Within r2SCANh, Na3BiS4 (space group I-43m) (on the lattice of Na3SbS4) is found to have a calculated band gap of 1.79 eV.
Within HSE, PbZnSeTe (space group No. 9) (remark: doubtful: this method may have relaxed the cell to another structure than the given one) is found to have a m_e* of 0.30 m₀.
Sc₅InN₆ (space group No. 10) was studied in r²SCAN, where its E_form equals -1.80 eV atom⁻¹.
Within MACE-MPA-0 (machine-learned potential), ReAlB4 (space group P6/mmm) is found to have a lowest Γ-point phonon frequency excluding acoustic modes (imaginary reported as negative) of -67.95 cm-1.
Measurements on unstrained BiSBr (Pnma) find an optical gap of 1.96 eV (optical absorption). Within HSE06+D3, BiSBr (space group P21/m) (+1.6% biaxial strain in the (100) plane) is found to have a calculated band gap of 2.19 eV.
Cd₅MgS₄Se₂ (space group No. 164) was studied in HSE, where its calculated band gap equals 0.69 eV.
Within HSE, SrCu₂GaSn (space group No. 44) is found to have a mean atomic volume of 21.0 Å³ per atom.
Mn₂RuC₆As₆ (space group No. 162) was studied in HSE, where its mean atomic volume equals 22.7 Å³ per atom.
Within r²SCAN, Ag₂Hg₂Sc₂TeS₅ (space group No. 1) is found to have a lowest Γ-point phonon frequency excluding acoustic modes (imaginary reported as negative) of 21.89 cm-1.
Within LDA, Pb2Fe2OS2F2 (space group I4/mmm) (at 4 GPa) is found to have a magnetic moment of 0.87 μB/atom.
TaMnIrAl (space group F-43m) (+0.75% uniaxial strain along [111]) was studied in HSE, where its mean atomic volume equals 14.0 Å³ per atom.
ZrNiCuAl (space group No. 186) was studied in PET-OMat-S (machine-learned potential) (remark: without LO-TO splitting), where its highest phonon wavenumber at q = 0 (without LO–TO splitting) equals 326 cm-1.
Within N12, Ga₂InAsSb₂ (space group No. 44) (remark: without LO-TO splitting) is found to have a highest phonon wavenumber at q = 0 (without LO–TO splitting) of 226 cm-1.
Within CHGNet 0.3.0 (machine-learned potential), LaCuSnS₃ (space group No. 11) (-2% biaxial strain in the (001) plane) is found to have a strain energy per atom of 2.449 meV atom⁻¹ and a direction-averaged in-plane stress σ_ip (positive for tension) of -0.803 GPa.
Within GGA-PBEsol, Pd₄Se (space group No. 114) (+3.6% uniaxial strain along [001]) is found to have a mean atomic volume of 15.4 Å³ per atom.
In the lab, HfO2 (P21/c) at ambient pressure shows a highest zone-centre phonon of 773 cm⁻¹ (Raman scattering). Within r²SCAN, anatase hafnium oxide (space group No. 141) (at 6 GPa) (remark: without LO-TO splitting) is found to have a highest phonon wavenumber at q = 0 (without LO–TO splitting) of 696 cm-1.
ScBiO₃ (space group No. 9) (-3% biaxial strain in the (001) plane) was studied in PET-OMAD-S (machine-learned potential), where its lowest Γ-point phonon frequency excluding acoustic modes (imaginary reported as negative) equals 21.71 cm-1.
Hf₄ZrS₉Te (space group No. 156) (-1.5% uniaxial strain along [11-20]) was studied in rVV10 (remark: without LO-TO splitting), where its highest phonon wavenumber at q = 0 (without LO–TO splitting) equals 334 cm-1.
InAl₂GaAsSb₃ (space group No. 6) was studied in PET-MAD-S 1.6 (machine-learned potential), where its B_0 equals 52 GPa.
TiV₂Mo (space group No. 225) was studied in BEEF-vdW, where its B_0 equals 178 GPa.
Within SevenNet-0 (machine-learned potential), Cd₄ZnGa (space group No. 123) is found to have an E_form of 0.04 eV atom⁻¹.
Na₂BeGeSe₃S (space group No. 1) was studied in r²SCAN (remark: doubtful: two programs disagree under PBEsol), where its mean atomic volume equals 23.3 Å³ per atom.
Within GGA-PBEsol, Pt₂CuGa (space group No. 225) is found to have an electronic DOS in a window of about ±0.2 eV centered on the Fermi energy of 0.469 states/eV per atom, an average v_F of 6.282 10⁵ m/s, a direction-averaged ω_p of 6.692 eV and a product of resistivity and electron mean free path, averaged over directions of 8.384 10⁻¹⁶ Ω m².
Zr₂Ni₂Sn (space group No. 65) was studied in WC, where its electronic DOS in a window of about ±0.2 eV centered on the Fermi energy equals 0.646 states/eV per atom.
B₃PAsSb (space group No. 8) was studied in r²SCAN, where its average of the 4 shortest interatomic distances from the B site equals 2.107 Å.
La2YScO6 (space group R3) was studied in r2SCAN+D3(BJ), where its E_form equals -3.75 eV atom⁻¹.
Within AM05, InGaBP₃ (space group No. 156) (-3% uniaxial strain along [0001], other dimensions held) (remark: doubtful: the gap is so narrow that the bands may be crossed or inverted) is found to have a calculated E_g (direct) of 0.155 eV.
Within HSE, TaAuCu (space group No. 187) is found to have an E_form of -0.01 eV atom⁻¹.
Experiment gives unstrained YVO4 (I41/amd) a band gap of 3.8 eV. Within HSE, zircon-type yttrium orthovanadate (+1.5% uniaxial strain along [001]) is found to have a calculated band gap of 4.39 eV.
CdSnPAs (space group No. 24) (-2% biaxial strain in the (100) plane) was studied in PET-OMAD-S (machine-learned potential), where its mean atomic volume equals 26.0 Å³ per atom.
Within PET-OMAD-S (machine-learned potential), Zr4SiC2P (space group P-6m2) is found to have an elastic stiffness c44 of 136.2 GPa, a Poisson's ratio (Voigt–Reuss–Hill average) of 0.242, a longitudinal acoustic velocity (polycrystalline average) of 6.958 km/s, a polycrystalline shear wave velocity of 4.060 km/s and a θ_D^el of 536.9 K.
Within GGA-PBEsol, copper tantalum sulfide (Cu₃TaS₄) (space group No. 215) is found to have an E_form of -0.53 eV atom⁻¹.